Measurements on Sc (P63/mmc) find a resistivity of 61 μΩ cm (hcp).
Task: estimate the PBEsol result for hcp Sc.
Answer: phonon-limited resistivity at 300 K 41.3 μΩ cm

In experiments on NbC (cubic, Fm-3m), the formation enthalpy is -33.6 kcal/mol.
Q: What does PBE give for NbC in #63?
A: The formation energy is -0.27 eV/atom.

As measured, BN (hexagonal (h-BN), P63/mmc) has a smallest direct gap of 6.45 eV (film, doped, 300 K, photocurrent excitation spectroscopy).
Task: estimate the r2SCAN result for BN in #42 ((010) in-plane biaxial strain of -1%).
Answer: calculated smallest direct gap 5.220 eV

Q: What does PBE give for SrC2 in #139 (fixed CaC2 cell)?
A: The calculated smallest direct gap is 2.126 eV.

Q: What does PET-MAD-S 1.6 (machine-learned potential) give for γ-TiAl in P4/mmm (+1.5% biaxial strain in the (001) plane) (remark: without LO-TO splitting)?
A: The highest zone-center phonon frequency is 330 cm-1.

As measured, CaF2 (Fm-3m) has a band gap of 12.0 eV (fluorite).
Task: estimate the r2SCAN0 result for fluorite CaF2.
Answer: calculated band gap 10.60 eV

As measured, LaScO3 (Pnma) at ambient pressure has a band gap of 6.0 eV (onset of optical conductivity).
Q: What does B3LYP give for LaScO3 in P-6m2 (at 3 GPa)?
A: The calculated smallest direct gap is 3.776 eV.

Q: What does GFN1-xTB (tight binding) give for TaSi3C4 in P3m1?
A: The bulk modulus is 180 GPa.

Task: estimate the LDA result for delafossite CuGaO2 in #166 (remark: doubtful).
Answer: hole mass (harmonic mean over directions) 1.636 m_e

Task: estimate the PET-OMAD-S (machine-learned potential) result for Ca3NTl in #221.
Answer: longitudinal speed of sound in a polycrystal 4.353 km/s, transverse speed of sound in a polycrystal 2.487 km/s and elastic Debye temperature 288.6 K

Task: estimate the r2SCAN result for AgMo3 in P4/mmm.
Answer: lowest optical phonon at the zone centre (negative if imaginary) 141.0 cm⁻¹

Q: What does PET-OMAD-S (machine-learned potential) give for In3AlP4 in P-4m2?
A: The elastic constant C44 is 44.01 GPa, the Poisson's ratio (Hill average) is 0.296, the Vickers hardness (empirical estimate) is 4.983 GPa, the longitudinal speed of sound in a polycrystal is 5.161 km/s, the transverse speed of sound in a polycrystal is 2.778 km/s and the elastic Debye temperature is 319.9 K.